Calculated properties

- Pt4Cu3CaO12 (space group Im-3, no. 204), at the lattice parameters of CaCu3Mn4O12: PBE average nearest-neighbor distance ⟨dNN⟩ 1.913 Å, avg. NN distance at the Pt site (6 neighbors) 1.951 Å
- Zn3CdSe4 (space group P3m1, no. 156): GW (G0W0 from PBEsol) computed minimum direct band gap 1.722 eV; vs observed: Zn3CdSe4 (alloy, F-43m): band gap 2.46 eV (film, 15 K, photoluminescence)
- smithsonite (ZnCO3) (space group R-3c), -3.6% uniaxial strain along [0001]: AM05 total energy per atom referenced to zero strain 4.246 meV/atom, uniaxial stress σ (positive in tension) -4.146 GPa
- BAlSb2 (space group P-4m2): PET-OMat-S (machine-learned potential) elastic constant C44 48.40 GPa, VRH Poisson's ratio 0.266, HV (empirical estimate) 5.660 GPa, longitudinal acoustic velocity (polycrystalline average) 4.925 km/s, transverse wave speed cT in a polycrystalline solid 2.783 km/s, Debye temperature derived from elastic moduli 318.9 K
- Ga2Bi2As3Br3, nanosheet, at the lattice parameters of Bi2In2As3Br3: rVV10 (remark: without LO-TO splitting) highest phonon wavenumber at q = 0 (without LO–TO splitting) 305 cm⁻¹
- NiRh5Ti4 (space group P4/mmm, no. 123): MACE-MPA-0 (machine-learned potential) lowest Γ-point phonon frequency excluding acoustic modes (imaginary reported as negative) 51.43 cm⁻¹
- Ti2WHfO8 (space group Pmmm, no. 47): SCAN (remark: doubtful: it includes the strain energy of another functional's geometry) enthalpy of formation -3.07 eV per atom
- NiCo2Ru3 (space group P-3m1, no. 164): PW91 electronic DOS in a window of about ±0.2 eV centered on the Fermi energy 1.357 states/eV per atom, spin polarization around the Fermi energy -8.05 %, maximum site-projected spin moment 1.125 μ_B
- AlRuBi2O6 (space group P4/mmm, no. 123): SCAN (remark: doubtful) maximum site-projected spin moment 0.000 μ_B
- GaAlN2 (space group Pmn21): PBE ρ 4.615 g/cc, average nearest-neighbor distance ⟨dNN⟩ 1.918 Å, lattice parameter a 3.166 Å, cell parameter along the b axis 6.333 Å, unit cell dimension c 4.477 Å, avg. NN distance at the N site (4 neighbors) 1.939 Å
- TaNbC2 (space group R-3m), -0.5% biaxial strain in the (0001) plane: LDA electronic DOS in a window of about ±0.2 eV centered on the Fermi energy 0.330 states/eV per atom, mean Fermi velocity ⟨vF⟩ 7.694 10⁵ m/s, total energy per atom referenced to zero strain 1.095 meV/atom, direction-averaged in-plane stress σip (positive for tension) -3.225 GPa
- Ga3InSb2As2 (space group Amm2, no. 38): PET-OMat-S (machine-learned potential) (remark: without LO-TO splitting) highest phonon wavenumber at q = 0 (without LO–TO splitting) 219 cm⁻¹
- GeSn3C4 (space group Pmm2, no. 25): r2SCAN+rVV10 enthalpy of formation 0.78 eV per atom
- cinnabar HgTe, (0001) biaxial strain, ε = +1.5%: PBE+D3 (remark: without LO-TO splitting) highest phonon wavenumber at q = 0 (without LO–TO splitting) 173 cm⁻¹; vs observed: HgTe (zinc blende, F-43m): highest zone-centre phonon 116 cm⁻¹ (film, 1.5 K, resonant Raman scattering)
- TaSi7C8 (space group R3m, no. 160): PET-OMat-S (machine-learned potential) mean atomic volume 11.0 Å^3/atom
- PdFe7 (space group Cmmm, no. 65), +2% uniaxial deformation along [100]: CHGNet 0.3.0 (machine-learned potential) mean atomic volume 12.3 Å^3/atom
- Ca2KRbF6 (space group Fm-3m, no. 225): PBE computed minimum direct band gap 6.262 eV
- Fe4CrB2Si (space group I4/mcm, no. 140): MACE-MPA-0 (machine-learned potential) mean atomic volume 9.6 Å^3/atom
- GeSi2C2Sn (space group Imm2, no. 44), +0.5% uniaxial deformation along [010]: MACE-MPA-0 (machine-learned potential) mean atomic volume 15.3 Å^3/atom
- ZnCd2MgSe4 (space group P1, no. 1): PET-OMat-S (machine-learned potential) mean atomic volume 27.5 Å^3/atom
- BaSiO2S (space group P4/mmm, no. 123), pressure: 10 GPa: PBE N(EF) 0.086 states/eV per atom
- HgMnRbCsF6 (space group P4/nmm, no. 129): PBE+U (remark: doubtful) hole conductivity effective mass (directional harmonic mean) 1.138 m_0, relative energy E_rel (reference: F-43m ordering) -1.417 meV/atom
- Ge2ZrTiO6 (space group Pmm2, no. 25): PBE (remark: doubtful) hole conductivity effective mass (directional harmonic mean) 0.648 m_0
- c-BN, +1.2% uniaxial deformation along [110]: PBE mean atomic volume 6.0 Å^3/atom; vs observed: unstrained BN (F-43m): volume 5.91 Å³/atom (diffraction)